DFT results

[hybrid DFT (HSE06)] InNi2Zn (P4/mmm, no. 123): atomic volume = 13.6 Å³ per atom
[SevenNet-l3i5 (machine-learned potential)] MgSSe4Zn4 (I-4m2, no. 119), uniaxially strained by -1% along [001]: atomic volume = 23.5 Å³ per atom
[DFT-PBEsol] CaF4Pb (P4/mmm, no. 123): atomic volume = 15.2 Å³ per atom
[DFT (r2SCAN)] zinc-blende GaN (F-43m), at 4 GPa: atomic volume = 11.2 Å³ per atom [measured: GaN (P63mc) at ambient pressure: volume 11.52 Å³/atom (diffraction)]
[PET-OMAD-S (machine-learned potential)] Au2In3Ag (R3m): atomic volume = 22.4 Å³ per atom
[SevenNet-l3i5 (machine-learned potential)] Al2GaIn2N5 (I-4m2, no. 119): atomic volume = 12.9 Å³ per atom
[optB88-vdW] MgPt2Sc3 (P4/mmm, no. 123): atomic volume = 19.2 Å³ per atom
[DFT-PBEsol] AlCuNbRh (P4mm, no. 99): atomic volume = 14.0 Å³ per atom
[HSE03] N2SrZr (R-3m, no. 166): atomic volume = 14.4 Å³ per atom
[PET-OMAD-S+D3(BJ) (machine-learned potential)] chalcopyrite-type zinc germanium phosphide: atomic volume = 19.1 Å³ per atom [measured: volume 20.05 Å³/atom (diffraction)]
[vdW-DF-C09] IrCu2Al (F-43m): atomic volume = 12.7 Å³ per atom
[DFT-PBEsol] GeHfO4 (P21/c, no. 14): atomic volume = 10.9 Å³ per atom [measured: GeHfO4 (I41/a): volume 10.34 Å³/atom (diffraction)]
[DFT (r2SCAN)] Sr2ScAlO6 (Fm-3m): atomic volume = 12.3 Å³ per atom
[HSE06+D3(BJ)] tetracyanoethylene (P21/c, no. 14), under 1.5 GPa pressure: atomic volume = 13.8 Å³ per atom
[DFT (r2SCAN)] Cd2MgO5Zn2 (R3m, no. 160): atomic volume = 13.5 Å³ per atom
[SevenNet-l3i5 (machine-learned potential)] CGaK (P63/mmc, no. 194): atomic volume = 18.1 Å³ per atom